With DFT-r2SCAN, we obtain for InGa4As2Sb3 (space group R3m) (+1.5% uniaxial strain along [0001]) a lattice constant a of 4.260 Å, a lattice constant c of 53.08 Å, a density of 5.427 g/cm³, a mean distance to the nearest neighbour of 2.572 Å, a shortest distance from In to its first shell of neighbours of 2.635 Å and a longest distance from In to its first shell of neighbours of 2.864 Å. With DFT-HSE06, we obtain for tetragonal SrTiO3 (space group I4/mcm) a theoretical band gap of 3.4 eV. As measured, SrTiO3 (I4/mcm) has a band gap of 3.22 eV (perovskite, single crystal, 8 K, photoluminescence).